Calculated properties

vdW-DF run on antifluorite Mg2Ge [Fm-3m] finished: longitudinal speed of sound in a polycrystal = 6.162 km/s, transverse speed of sound in a polycrystal = 3.889 km/s, elastic Debye temperature = 449.0 K; vs lab value: Debye temperature 363 K
HSE06 hybrid DFT run on Cs2SrZn2Se4 [C2/m] finished: calculated band gap = 2.78 eV
r2SCAN meta-GGA run on intermetallic PdAg(11-20) surface [P-6m2, no. 187], 4.2 Å thin film finished: work function = 4.40 eV
DFT (PBEsol) run on LiCO2 [P21/c] (remark: doubtful) finished: lattice constant a = 3.987 Å, lattice constant b = 4.764 Å; vs lab value: a = 3.4 Å (diffraction, on the paper's own axes)
HSE06 hybrid DFT run on intermetallic Mg9AgIn2 [P4/mmm, no. 123], Hg substitutional on In, site fraction 1/8 finished: density of states within about 0.4 eV of the Fermi level = 0.367 states/eV per atom
HSE06 hybrid DFT run on NaBeAs [P63/mmc], Sr substituting for Na, 1 in 8 finished: calculated widest gap near the Fermi level = 1.561 eV, calculated gap between filled and empty levels = 0.000 eV
DFT (PBEsol) run on WVO4 [Pbcn], (010) surface, 5.5 Å film (remark: not the ground state) finished: magnetic moment = 0.50 μB per atom
r2SCAN meta-GGA run on francium thallium chloride (FrTlCl3), (110)-cut slab, around 8 Å in thickness finished: ionization energy = 6.75 eV
HSE06 hybrid DFT run on InAlBP3(11-20) surface [P3m1, no. 156], 9.3 Å thin film finished: mean distance to the nearest neighbour = 2.186 Å, distance between the film's outermost nuclei = 8.682 Å, shortest distance between two atoms = 1.910 Å
MS0 run on intermetallic Ti2MoCo [Fm-3m, no. 225], Hf substitutional on Ti, site fraction 1/16 (remark: doubtful: it includes the strain energy of another functional's geometry) finished: substitution energy = 0.21 eV
HISS run on yttrium silver sulfide (YAgS2) [C2, no. 5], (100) surface, 6.6 Å thin film finished: calculated band gap = 3.56 eV
r2SCAN+rVV10 run on vanadium chromium gallium selenide (V2Cr2GaSe8) [Imm2, no. 44] (remark: doubtful: the cell's symmetry or starting geometry may have kept it from a lower structure) finished: density of states within about 0.4 eV of the Fermi level = 0.270 states/eV per atom, spin polarisation near the Fermi level = 96.30 %
SCAN+rVV10 run on Mg2MnIBr5 [Cm] finished: formation energy = -1.63 eV per atom
vdW-DF2 run on intermetallic BaMg2AgGa [I4mm, no. 107] finished: density of states within about 0.2 eV of the Fermi level = 0.844 states/eV per atom
DFT (PBEsol) run on potassium lithium hafnium selenide (K2Li2HfSe4) [C2/m, no. 12], (010) surface, 6.0 Å thin film finished: surface energy = 0.58 J/m²
r2SCAN meta-GGA run on BaMn2As2O [P4/mmm, no. 123] finished: density of states within about 0.4 eV of the Fermi level = 0.381 states/eV per atom, largest spin moment on one atom = 3.758 μB